First-principles data

As measured, TaBiBa2O6 (R-3) has a band gap of 3.2 eV (film, 40 nm, optical absorption). HSE06@PBE predicts that orthorhombic TaBiBa2O6 (Amm2) has a calculated Eg^dir of 1.580 eV.
PBEsol predicts that rhombohedral ZnCd3SeTe3 (R3m) has a softest optical mode frequency at q = 0 (negative if unstable) of 23.29 cm^-1.
When Mo0.5W0.5Se2 (monolayer, P63/mmc) is measured, the optical gap is 1.65 eV (monolayer, 12 K, photoluminescence). GFN1-xTB (tight binding) gives hexagonal MoWSe4 (P-6m2) ((0001)-plane biaxial strain: +2.4%, cell clamped out of plane) a calculated band gap of 0.73 eV.
rev-vdW-DF2 gives LuSBr (Pmmn) a formation energy per atom of -2.21 eV per atom.